Benchmark for Tm4NiCd (F-43m)

Lattice constant a: calculated: DFT (PBE) 13.31 Å | measured: 13.31 Å (Guinier powder X-ray diffraction)